DFT results

PBEsol run on zinc-blende CdTe (F-43m), at 2 GPa finished: bulk modulus = 51 GPa [experimental value: CdTe (cubic ZnS type, F-43m) at ambient pressure: bulk modulus = 42 GPa (mean cation polyhedral modulus, equals crystal's by symmetry)]
PET-OMAD-S (machine-learned potential) run on HfMoCN (P3m1) finished: bulk modulus = 276 GPa
PBEsol run on Ag-Cu-In compound Ag₂CuIn (P-6m2) finished: bulk modulus = 98 GPa
PBEsol run on wurtzite indium phosphide (P6₃mc) finished: bulk modulus = 67 GPa [experimental value: InP (F-43m): bulk modulus = 71 GPa (from measured elastic constants)]